First-principles data

| crystal | symmetry | case | expt. | functional | remark | result |
|---|---|---|---|---|---|---|
| NaTlBi₂ | P4/mmm | - | - | r2SCAN+rVV10 | - | net spin moment 0.00 μ_B/atom |
| LaRh2Ga2 | P4/nmm | - | - | r²SCAN | - | mass density 8.54 g/cm³; energy relative to competing phases 12 meV/atom; cohesive energy per atom 4.99 eV/atom; total density of states (TDOS) at E_F 0.46 per eV per atom |
| RbRuOF₄ | C2/m | - | - | r2SCAN+rVV10 | - | net spin moment 0.00 μ_B/atom |
| NaPdAs | Cmcm | - | - | r²SCAN | - | mass density 5.87 g/cm³; energy relative to competing phases -24 meV/atom; cohesive energy per atom 3.24 eV/atom; total density of states (TDOS) at E_F 0.09 per eV per atom |
| LiNi3Fe2O8 | Cm | - | - | r²SCAN | - | cell volume per atom 9.8 Å3/atom |
| BaMnRuP₂ | P4/nmm | - | - | r²SCAN | - | largest site-resolved magnetic moment 3.69 μB; μ_0M 0.00 T; absolute value of the spin polarization at E_F 0.0 %; energy of the lowest non-ferromagnetic order relative to the ferromagnetic state -483 meV per magnetic atom |
| Lu2AlSi2 | Immm | - | - | GGA-PBE | - | rigidity modulus 59.8 GPa; tensile modulus 148 GPa |
| LaNi₂Sb₂ | P4/nmm | - | - | r2SCAN+rVV10 | - | mass density 8.30 g/cm³; energy relative to competing phases -39 meV/atom; cohesive energy per atom 4.68 eV/atom; total density of states (TDOS) at E_F 0.43 per eV per atom |
| cubic antiperovskite Ca₃PN | - | - | - | r2SCAN+rVV10 | - | enthalpy of formation -1.25 eV/atom |
| ScAu₂ | I4/mmm | - | - | r²SCAN | - | bulk modulus B 132 GPa |
| Cs₂NaCeI₆ | Fm3̄m | - | - | r2SCAN+rVV10 | the magnetic order is undecided | net spin moment 0.10 μ_B/atom |
| GaTeCl | P3m1 | - | GaTeCl (phase not stated): density = 4.17 g/cm³ | r2SCAN+D4 | - | mass density 4.17 g/cm³ |
| Ni₂CuZn | P4/mmm | - | - | r²SCAN | - | mass density 9.13 g/cm³; energy relative to competing phases 36 meV/atom; cohesive energy per atom 3.76 eV/atom; total density of states (TDOS) at E_F 0.25 per eV per atom |
| ε-titanium(II) hydride | - | - | volume = 7.25 Å³/atom (diffraction) | r²SCAN | - | cell volume per atom 7.1 Å3/atom |
| Na₃Tl₅S₈ | P422 | - | - | r²SCAN | - | mass density 5.77 g/cm³; energy relative to competing phases 42 meV/atom; cohesive energy per atom 2.89 eV/atom |
| BaSn2Br6 | P-31m | - | - | HSEsol | - | net spin moment 0.00 μ_B/atom |
| Ba₃Hg₂Cd₆Zn₄ | I4/mmm | - | - | r²SCAN | - | mass density 7.45 g/cm³; energy relative to competing phases 36 meV/atom; cohesive energy per atom 1.60 eV/atom; total density of states (TDOS) at E_F 0.66 per eV per atom |
| Mg₄Ni₆SiP | R3̄m | - | - | GGA-PBEsol | - | net spin moment 0.00 μ_B/atom |
| Ca₅Pd₂N₆ | I4/mmm | - | - | GGA-PBE | - | net spin moment 0.00 μ_B/atom |
| Ag₂CdFe₂S₅ | Cmc2₁ | - | - | r²SCAN | - | cell volume per atom 21.7 Å3/atom |
| Sn2BrF3 | Cmcm | - | - | r2SCAN+rVV10 | - | mass density 5.02 g/cm³; energy relative to competing phases 13 meV/atom; cohesive energy per atom 3.89 eV/atom |
| MgB₂C₂ | Pnma | - | - | r²SCAN | - | rigidity modulus 106 GPa; tensile modulus 234 GPa |
| KAuBr₂ | Pnma | - | - | HSE | - | calculated E_g (direct) 4.22 eV |
| magnesium selenide | P4₂/mnm | - | MgSe (zinc blende, F-43m): band gap = 4.05 eV (300 K) | HSEsol | - | calculated band-gap energy 3.54 eV |
| Cs₂Ti(TeO₃)₃ | P6₃/m | - | - | r²SCAN | - | electronic contribution to the dielectric constant from r2SCAN 3.41 |
| SmAgTe₂ | P3̄m1 | - | - | HSEsol | 4f levels left out | calculated band-gap energy 0.87 eV |
| Rb₂LaBr₅ | Pnma | - | - | HSEsol | - | enthalpy of formation -2.12 eV/atom |
| HfIr | Cmcm | element: H | - | r²SCAN | - | average binding energy per inserted H atom 0.18 eV |
| ordered Sn₀.₅Ge₀.₅Se | Pmn2₁ | - | - | HSE | - | calculated band-gap energy 0.96 eV |
| monopotassium arsenate | I4cm | - | KH2AsO4 (tetragonal, I-42d): density = 2.851 g/cm³ (277 K) | r2SCAN+rVV10 | - | mass density 2.78 g/cm³; energy relative to competing phases 46 meV/atom; cohesive energy per atom 3.97 eV/atom |
| monoclinic gadolinium(III) oxide | C2/m | - | - | HSE | - | largest site-resolved magnetic moment 6.86 μB; μ_0M 0.00 T; energy of the lowest non-ferromagnetic order relative to the ferromagnetic state -2 meV per magnetic atom |
| barium platinate | P6₃mc | - | - | r²SCAN | - | cell volume per atom 15.7 Å3/atom |